| Compound | Symmetry | Case | Theory | Remark | Result | measured |
|---|---|---|---|---|---|---|
| C5H12O4 | I-4 | - | DFT (LDA) | doubtful: it includes the strain energy of another functional's geometry | formation energy -0.64 eV per atom | formation enthalpy = -920.5 kJ/mol (combustion calorimetry) |
| orthorhombic FeLa$_{3}$O$_{6}$ | Cmc2$_{1}$ | antiferromagnetic order between adjacent (001) planes | DFT-PBEsol | - | net magnetic moment 0.00 μB per atom | - |